Calculated properties

Crystal & Space group & System & Theory & Remark & Result & observed \\
\hline
Ag5 P2 Se8 Sn1 & No. 1 & middle pair & SevenNet-0 (machine-learned potential) & - & pair association energy (negative favors association) 0.094 eV & - \\
Fe1 La2 O6 Sn1 & No. 148 & Zr replacing La, 1 in 6 & r2SCAN meta-GGA & not the ground state & substitutional energy 1.29 eV & - \\
Ba1 Cd2 Cs2 Se4 (010) & No. 12 & 8.9 Å film & HSE06 hybrid DFT & - & calculated smallest direct gap 1.963 eV & - \\
FeCoNi3 & Cmcm & - & MEAM (force field) & without LO-TO splitting & highest-frequency Γ mode without LO–TO splitting 301 cm⁻¹ & - \\
Ni1 Pt2 Y3 & No. 11 & Sc replacing Y (next to 1 Ni and 6 Pt), 1 in 12 & BEEF-vdW & doubtful: it includes the strain energy of another functional's geometry & substitutional energy 0.22 eV & - \\
Co1 Ru3 V4 (110) & No. 123 & 10.5 Å film & r2SCAN meta-GGA & doubtful & total magnetic moment per atom 0.24 μB/atom & - \\
rock-salt indium monoarsenide & No. 225 & - & r2SCAN meta-GGA & - & a-axis length 5.684 Å; D$_{calc}$ 6.864 g/cc; average nearest-neighbor distance ⟨d$_{NN}$⟩ 2.842 Å; mean nearest-neighbour (NN) distance of indium for a coordination number of 6 2.842 Å & InAs (F-43m): density = 5.66 g/cm³ (300 K) \\
Pd1 Pt2 Zn3 Zr3 & No. 157 & Al replacing Zn, 1 in 9 & r2SCAN meta-GGA & - & substitutional energy -0.71 eV & - \\
SrAuBi2 & P4/nmm & (100) surface, 7.1 Å film & MACE-MPA-0 (machine-learned potential) & - & surface energy 0.38 J/m² & - \\
copper diselenide & No. 194 & - & r²SCAN+rVV10 & - & cell volume per atom 20.4 Å3/atom & CuSe2 (Pnnm): volume = 20.40 Å³/atom (diffraction) \\
Rh1 Sb2 Ti5 & No. 140 & - & vdW-DF3-opt2 & - & calculated E$_{g}$ 0.00 eV & - \\
Ba2 Cu1 Zn1 (11$\bar{2}$0) & No. 160 & 8.9 Å film & r²SCAN+SOC & - & electron work function 2.46 eV & - \\
Al3 La1 Si1 & No. 107 & neutral Al antisite on the Si site, 25-atom cell, from the pure elements & r2SCAN meta-GGA & - & formation energy E$_{f}$ 0.07 eV & - \\
Co1 Pt3 (110) & No. 47 & 6.6 Å film & vdW-DF & - & total magnetic moment per atom 0.78 μB/atom & - \\
P3 Ru1 (001) & No. 2 & 3.6 Å film & DFT (PBEsol) & - & electron work function 5.11 eV & - \\
Ir1 Mg1 P1 & No. 62 & neutral H in an interstitial position, 24-atom cell & r2SCAN meta-GGA & - & maximum atomic displacement in the host lattice 0.108 Å & - \\
Mo1 Pt2 S4 Se1 Te1 & No. 1 & - & r2SCAN meta-GGA & doubtful: it includes the strain energy of another functional's geometry & alloy formation enthalpy from the Cm parent compounds MoPt$_{2}$Se$_{5}$Te and MoPt$_{2}$S$_{5}$Te -4.224 meV/atom & - \\
In3 Pt2 & No. 164 & Cr replacing In (6-fold site), 1 in 18 & PET-OMat-S (machine-learned potential) & - & substitutional energy 0.97 eV & - \\
Cs1 O2 Tl1 (11$\bar{2}$0) & No. 166 & 3.5 Å film & WC & - & surface energy 0.30 J/m² & - \\
Ag2 Ba1 S1 Si1 Te3 & No. 8 & - & r2SCAN meta-GGA & - & a-axis length 9.141 Å; cell parameter along the b axis 10.43 Å; lattice parameter c 6.654 Å & - \\
La2 Ni1 O6 Ti1 & No. 14 & - & optPBE-vdW & doubtful: it includes the strain energy of another functional's geometry & formation energy -3.11 eV/atom & - \\
RhPt & I41/amd & neutral Pt vacancy, 32-atom cell, Pt-rich & mBEEF & doubtful: it includes the strain energy of another functional's geometry & formation energy E$_{f}$ 1.56 eV & - \\
Fe1 Nb1 O6 Ta1 & No. 8 & - & r2SCAN meta-GGA & - & cell volume per atom 12.4 Å3/atom & - \\
MnRu2As & P4/mmm & neutral Mn vacancy, 32-atom cell & DFT (PBEsol) & - & average DOS within approximately ±0.4 eV of the Fermi level 0.595 states/eV per atom; near-E$_{F}$ spin polarization 48.96 %; total spin magnetic moment of the cell 22.94 Bohr magnetons; largest single-site spin moment (m$_{max}$) 3.227 Bohr magnetons & - \\